DFT results

Q: What does HSE06 give for SrCuCl<sub>4</sub> (No. 140)?
A: The magnetic moment per atom is 0.2 μB/atom.

Task: estimate the LDA result for kawazulite (Bi<sub>2</sub>Te<sub>2</sub>Se).
Answer: computed E<sub>g</sub>^dir 0.190 eV
In the lab, it shows a band gap of 0.3 eV (kawazulite, rhombohedral tetradymite-type, single crystal, 295 K, infrared reflectance with Kramers-Kronig analysis).

Q: What does LAK give for PbCd<sub>3</sub>S<sub>3</sub>Se (No. 160) (P = 2 GPa)?
A: The computed band gap E<sub>g</sub> is 1.7 eV.

Task: estimate the PBEsol+SOC result for Ca<sub>3</sub>ScPt<sub>4</sub> (No. 123) (remark: doubtful).
Answer: N(E) within ~0.2 eV of E<sub>F</sub> 0.501 states/eV per atom

Q: What does GGA-PBEsol give for PdAs2O6 (P-31m) (-1% biaxial strain in the (10-10) plane)?
A: The N(E) within ~0.2 eV of E<sub>F</sub> is 0.434 states/eV per atom, the ΔE vs. the undeformed cell is 1.697 meV atom⁻¹ and the mean in-plane stress (negative in compression) is -2.440 GPa.

Task: estimate the GGA-PBEsol result for Mn5Co6Ge (Immm).
Answer: computed band gap E<sub>g</sub> 0.0 eV

Q: What does optB88-vdW give for ordered MnFe<sub>2</sub>Si<sub>0.5</sub>Ge<sub>0.5</sub> (No. 123)?
A: The computed band gap E<sub>g</sub> is 0.0 eV.

Task: estimate the vdW-DF2 result for Ta<sub>4</sub>Pd (No. 69).
Answer: N(E) within ~0.2 eV of E<sub>F</sub> 1.064 states/eV per atom

Q: What does GGA-PBEsol give for Co<sub>2</sub>Ni<sub>3</sub>Al<sub>3</sub> (No. 38) (P = 10 GPa)?
A: The computed band gap E<sub>g</sub> is 0.0 eV.

Task: estimate the HSE06 result for Sr6TeS4Se (C2/m) (at 1 GPa) (remark: doubtful).
Answer: effective mass of electrons 0.39 mₑ

Q: What does SOGGA give for Sc<sub>4</sub>PdNi<sub>3</sub> (No. 166) ((0001) biaxial strain, ε = -2%)?
A: The N(E) within ~0.2 eV of E<sub>F</sub> is 0.665 states/eV per atom, the ΔE vs. the undeformed cell is 8.488 meV atom⁻¹ and the mean in-plane stress (negative in compression) is -4.276 GPa.

Task: estimate the AK13 result for BaSrScNbO<sub>6</sub> (No. 146) (remark: doubtful).
Answer: hole effective mass m<sub>h</sub>* harmonically averaged over directions 2.632 mₑ

Task: estimate the TASK result for Mg<sub>4</sub>CdZnS<sub>6</sub> (No. 10).
Answer: effective mass of electrons 0.38 mₑ

Q: What does r²SCAN give for PdAu<sub>4</sub>Ag (No. 216)?
A: The heat of formation is 0.1 eV atom⁻¹.

Task: estimate the HSE12s result for LaHfPO<sub>6</sub> (No. 149).
Answer: computed E<sub>g</sub>^dir 5.352 eV and hole effective mass m<sub>h</sub>* harmonically averaged over directions 1.175 mₑ

Q: What does r²SCAN give for CdZn<sub>2</sub>O<sub>3</sub> (No. 156) ((10-10) biaxial strain, ε = +0.75%)?
A: The ΔE vs. the undeformed cell is 0.729 meV atom⁻¹ and the mean in-plane stress (negative in compression) is 1.205 GPa.

Task: estimate the TASK result for LiMnBi (No. 129).
Answer: magnetic moment per atom 0.0 μB/atom

Q: What does SevenNet-0 (machine-learned potential) give for Ge<sub>3</sub>SbO<sub>4</sub>F<sub>3</sub> (No. 146) (remark: doubtful: it includes the strain energy of another functional's geometry)?
A: The heat of formation is -1.6 eV atom⁻¹.

Q: What does optB86b-vdW give for Cu<sub>6</sub>In<sub>2</sub>SnSb (No. 25)?
A: The N(E) within ~0.2 eV of E<sub>F</sub> is 0.315 states/eV per atom.

Q: What does PET-OMat-S (machine-learned potential) give for Pt2NiAl3 (R3m)?
A: The volume per atom is 17 Å3/atom.

Q: What does HSE06+D3 give for As<sub>4</sub>Se<sub>5</sub> (No. 11)?
A: The computed E<sub>g</sub>^dir is 2.294 eV.

Task: estimate the OFR2 result for W<sub>2</sub>IrRh<sub>3</sub>Al<sub>2</sub> (No. 38).
Answer: N(E) within ~0.4 eV of E<sub>F</sub> 0.353 states/eV per atom

Q: What does r²SCAN give for LaIr2AsSi (I4mm)?
A: The heat of formation is -1.0 eV atom⁻¹.

Q: What does LDA give for Mg<sub>2</sub>CdY<sub>3</sub>Cu<sub>3</sub> (No. 38) ((001) biaxial strain, ε = -2.25%)?
A: The N(E) within ~0.2 eV of E<sub>F</sub> is 0.800 states/eV per atom.